Crystal  Symmetry  System  Theory  Remark  Result  observed
Pb3S2Se3TeZn3  P31m  -  DFT-PBE  doubtful: the cell is unstable against strain in DFT  elastic stiffness constant C11 55.66 GPa; elastic stiffness constant C12 22.71 GPa; elastic stiffness constant C13 18.75 GPa; elastic stiffness constant C33 44.72 GPa; elastic stiffness constant C44 -8.38 GPa  -
MoO6W  Pmm2  -  DFT-PBEsol  doubtful: it includes the strain energy of another functional's geometry  formation energy per atom -2.06 eV/atom  -
L12 InPt3  -  -  DFT-PBE  -  formation energy per atom -0.36 eV/atom  -
SnHfS2Se2  -  sheet, on the lattice of SnGeS2Se2  DFT-PBEsol  -  average DOS within approximately ±0.2 eV of the Fermi level 0.181 states/eV per atom  -
GeMgN2  R3m  +0.75% biaxial strain in the (0001) plane  PET-OMat-S (machine-learned potential)  -  atomic volume 12.5 A^3/atom  -
S2Ti  -  free-standing 2D crystal  DFT-HSE06  -  IP 6.00 eV  -
Cu2Ni  C2/m  -  MACE-MPA-0 (machine-learned potential)  -  formation energy per atom 0.02 eV/atom  -
Sn5Ge3O8  Cm  at 1 GPa  HSE06@PBE  -  calculated direct gap E_g,dir 2.539 eV  -
GaIn4N2Sb3  Imm2  -  DFT-PBE  -  atomic volume 25.6 A^3/atom  -
As4Fe4RbSr  C2/m  on the lattice of KSrFe4As4  DFT-PBEsol  doubtful  net magnetization 0.07 μB/atom  -
Co2SnTa  Fm-3m  -  DFT-r2SCAN  doubtful: the cell is unstable against strain in DFT  B_0 202 GPa  -
CdIrLi2  F-43m  -  DFT-r2SCAN  without LO-TO splitting  highest-frequency Γ mode without LO–TO splitting 372 cm^-1  -
ScInN2  R-3m  -  DFT-PBEsol  -  m_e* 0.65 mₑ  -
AlSe8V4  F-43m  -  DFT-HSE06  -  net magnetization 0.38 μB/atom  -
Al2CTe  R3m  +3% shear strain between [1-100] and [0001]  DFT-PBEsol  -  wavenumber of the lowest-lying optical phonon at the Brillouin zone centre (negative if imaginary) 106.6 cm^-1  -
CsLiCu2Br6  I-4m2  at 1.5 GPa  PBE+D3(BJ)  -  calculated energy gap 0.00 eV  -
Hf3O8Sn  P-4m2  -  PET-OMAD-S (machine-learned potential)  -  atomic volume 11.1 A^3/atom  -
VTa2NbC4  Pmm2  -  PET-OMAD-S (machine-learned potential)  -  atomic volume 10.5 A^3/atom  -
LiNbO3  C2/m  -  DFT-PBEsol  without LO-TO splitting  highest-frequency Γ mode without LO–TO splitting 751 cm^-1  LiNbO3 (R-3): highest zone-centre phonon = 738 cm⁻¹ (powder, Raman scattering)
Cd2PCl  -  sheet, +0.8% uniaxial strain in its plane, at right angles to a shortest lattice vector  HSEsol  -  calculated direct gap E_g,dir 0.629 eV  -
As2FeLiO7  C2  on the lattice of LiScAs2O7  vdW-DF-C09  -  largest local magnetic moment (spin contribution) 4.012 μB  unstrained As2FeLiO7 (C2): ordered moment = 4.28 μB (for Fe, incommensurate spiral structure, neutron powder diffraction)
FeNbSe4  P-6m2  -  rev-vdW-DF2  -  average DOS within approximately ±0.2 eV of the Fermi level 0.726 states/eV per atom; spin polarization near E_F -15.54 %; largest local magnetic moment (spin contribution) 1.576 μB  -
WMoS4  -  sheet, +6% uniaxial strain in its plane, at right angles to a shortest lattice vector  GFN1-xTB (tight binding)  -  wavenumber of the lowest-lying optical phonon at the Brillouin zone centre (negative if imaginary) 110.6 cm^-1  -
face-centered cubic Mo  -  -  DFT-PBE  doubtful: the cell is unstable against strain in DFT  elastic stiffness constant C11 108.7 GPa; elastic stiffness constant C12 305.9 GPa; elastic stiffness constant C44 -17.29 GPa  -
AlBaHSi  P3m1  -1% biaxial strain in the (0001) plane  HSE06@PBE  -  calculated direct gap E_g,dir 1.605 eV  -
CdIn4O8Zn  F-43m  -  SevenNet-0 (machine-learned potential)  -  formation energy per atom -1.51 eV/atom  -
Cd2Pb8S5Te5  Cm  -  DFT-PBE  -  m_e* 0.27 mₑ  -
Sb2SeTe2  -  sheet, +1.5% biaxial strain in its plane  DFT-PBE  doubtful  conduction band minimum below the vacuum level 4.81 eV  -
Ni2PdPtSi4  Pm  +1.2% biaxial strain in the (001) plane  DFT-PBE  -  atomic volume 13.9 A^3/atom  -
NaCl-type CsF  -  -  PET-OMat-S+D3(BJ) (machine-learned potential)  -  atomic volume 27.7 A^3/atom  volume = 27.11 Å³/atom (diffraction)
hcp Lu  -  at 6 GPa  DFT-PBEsol  -  a 3.333 angstrom; unit-cell parameter c 5.194 angstrom; mass density 11.63 g cm⁻³; average nearest-neighbour interatomic distance 3.232 angstrom; shortest center-to-vertex distance in the Lu coordination polyhedron 3.232 angstrom; longest Lu–neighbour distance in the first coordination sphere 3.333 angstrom  Lu (hcp, P63/mmc) at ambient pressure: a = 3.5, c = 5.55 Å (298 K), density = 9.84 g/cm³
Ba2InNbO6  P4/mmm  +2% biaxial strain in the (001) plane  DFT-PBEsol  -  a 4.204 angstrom; unit-cell parameter c 8.275 angstrom; mass density 6.568 g cm⁻³; average nearest-neighbour interatomic distance 2.193 angstrom; shortest center-to-vertex distance in the Ba coordination polyhedron 2.845 angstrom; longest Ba–neighbour distance in the first coordination sphere 3.058 angstrom  -